According to DFT-HSE06, Sr2Mn2OTe2F2 (I4/mmm, no. 139) has a softest optical mode frequency at q = 0 (negative if unstable) of 71.69 cm^-1. At the BLYP level, LaTiO (P4/nmm) shows a net spin moment of 0.12 Bohr magnetons per atom. At the DFT-PBEsol level, orthorhombic OsB2 (Pmmn) (+2% biaxial strain in the (001) plane) shows a cell volume per atom of 9.3 Å3/atom. Experimentally, unstrained OsB2 (Pmmn) has a volume of 9.18 Å³/atom (diffraction). According to TASK, B3P2Sb (P3m1) (+0.5% biaxial strain in the (0001) plane) has a theoretical smallest direct gap of 1.874 eV. According to rVV10, Ga4Te3Se (P3m1, no. 156) has a cell volume per atom of 30.2 Å3/atom. At the SOGGA level, Mg2ScSn (P4/mmm, no. 123) (remark: without LO-TO splitting) shows a highest optical phonon frequency at Γ of 276 cm^-1. At the rev-vdW-DF2 level, SrMnSn (P4/nmm, no. 129) (on the lattice of BaMnSn) shows a maximum site-projected spin moment of 3.811 μ_B. According to PET-MAD-S 1.6 (machine-learned potential), BaCaCu2Zn2 (P-3m1) (on the lattice of BaCaAg2Zn2) has a softest optical mode frequency at q = 0 (negative if unstable) of 40.72 cm^-1.